{"formula": "cubic RbBH4", "sg": "F-43m", "xc": "r2SCAN+rVV10", "theoretical band gap [eV]": 6.33}
{"formula": "tetragonal TlGaTe2", "sg": "I4/mcm, #140", "xc": "rVV10", "longitudinal speed of sound [km/s]": 2.59, "transverse speed of sound [km/s]": 1.42, "Debye temperature [K]": 147, "experiment": "Debye temperature = 155 K (TlSe type)"}
{"formula": "spinel Sn3N4", "sg": "Fd-3m", "xc": "PBE0", "theoretical least direct gap [eV]": 2.44, "experiment": "band gap = 1.6 eV (powder, soft X-ray absorption and emission spectroscopy)"}
{"formula": "cubic perovskite TlMnCl3", "sg": "Pm-3m, #221", "xc": "RPBE", "elastic constant C33 [GPa]": 42.3, "elastic constant C44 [GPa]": 14.3, "elastic constant C66 [GPa]": 14.3}
{"formula": "chalcopyrite ZnSnAs2", "sg": "I-42d", "xc": "BLYP", "elastic constant C33 [GPa]": 70.9, "elastic constant C44 [GPa]": 36.4, "elastic constant C66 [GPa]": 36.3}
{"formula": "C15 NbCr2", "sg": "Fd-3m, #227", "xc": "vdW-DF3-opt2", "bulk modulus [GPa]": 241, "experiment": "bulk modulus = 229.4 GPa (experiment quoted from Chu et al. 1995)"}
{"formula": "hübnerite (MnWO4)", "xc": "PBE+U", "remark": "without LO-TO splitting", "top optical phonon [cm-1]": 850, "experiment": "highest zone-centre phonon = 885 cm⁻¹ (Raman and IR spectroscopy)"}
{"formula": "orthorhombic NaSc(SeO3)2", "sg": "Pnma, #62", "xc": "r2SCAN+D4", "lattice constant a [Å]": 12.690, "lattice constant b [Å]": 5.483, "lattice constant c [Å]": 8.107, "experiment": "a = 12.807, b = 5.465, c = 8.141 Å (298 K, diffraction, on the paper's own axes)"}
{"formula": "cubic Rb2TeI6", "xc": "r2SCAN+D4", "energy of formation [eV/atom]": -0.88}
{"formula": "Pb2Nb2O3(SeO3)4", "sg": "C2/c", "xc": "HSE06", "energy of formation [eV/atom]": -1.47}
{"formula": "tetragonal La3Si2", "sg": "P4/mbm, #127", "xc": "vdW-DF3-opt2", "volume [Å³/atom]": 27.2}
{"formula": "C14 ScMn2", "sg": "P63/mmc, #194", "xc": "LDA", "energy of formation [eV/atom]": -0.14}
{"formula": "hexagonal K3SmGa3B12S12I", "sg": "P6322, #182", "xc": "PBE", "lattice constant a [Å]": 13.056, "lattice constant c [Å]": 9.360, "experiment": "a = 12.921, c = 9.318 Å (293 K, diffraction)"}
{"formula": "cubic perovskite CaTiO3", "xc": "BLYP", "volume [Å³/atom]": 12.0, "experiment": "CaTiO3 (Pnma): volume = 11.18 Å³/atom (298 K, diffraction)"}
{"formula": "β-AgI", "xc": "vdW-DF-cx", "theoretical least direct gap [eV]": 1.27, "experiment": "band gap = 2.8 eV"}
{"formula": "B2 PdAl", "sg": "Pm-3m, #221", "xc": "OFR2", "energy of formation [eV/atom]": -0.86, "experiment": "PdAl (phase not stated): formation enthalpy = -180 kJ/mol, or -0.95 eV/atom"}
{"formula": "tetragonal RuO2", "sg": "P42/mnm, #136", "xc": "HSE06+D3", "energy of formation [eV/atom]": -1.05, "experiment": "formation enthalpy = -305 kJ/mol"}
{"formula": "delafossite CuGaO2", "xc": "optB88-vdW", "lattice constant a [Å]": 3.007, "lattice constant c [Å]": 17.308, "experiment": "a = 2.977, c = 17.171 Å (delafossite)"}
{"formula": "type-I clathrate Ba4Au3Ge20", "xc": "revPBE+D3", "longitudinal speed of sound [km/s]": 3.77, "transverse speed of sound [km/s]": 1.93, "Debye temperature [K]": 224, "experiment": "Debye temperature = 249 K (type-I clathrate, calorimetric, heat capacity)"}
{"formula": "tetragonal HgF", "sg": "I4/mmm, #139", "xc": "BEEF-vdW", "energy of formation [eV/atom]": -1.20, "experiment": "formation enthalpy = -492 kJ/mol for Hg2F2, or -1.27 eV/atom (tetragonal, 298 K)"}
{"formula": "orthorhombic SbSeI", "sg": "Pnma, #62", "xc": "r2SCAN", "lattice constant a [Å]": 9.051, "lattice constant b [Å]": 4.170, "lattice constant c [Å]": 10.827, "experiment": "a = 8.698, b = 4.127, c = 10.412 Å (structure determination, on the paper's own axes)"}
{"formula": "tetragonal TlSe", "xc": "r2SCAN", "cohesive energy [eV per atom]": 2.68}
{"formula": "monoclinic Ba2B6O9(OH)4", "sg": "P21, #4", "xc": "r2SCAN0", "theoretical band gap [eV]": 8.37}
{"formula": "tetragonal BaMn2P2", "sg": "I4/mmm, #139", "xc": "optB86b-vdW", "lattice constant a [Å]": 3.772, "lattice constant c [Å]": 12.738, "experiment": "a = 4.037, c = 13.061 Å"}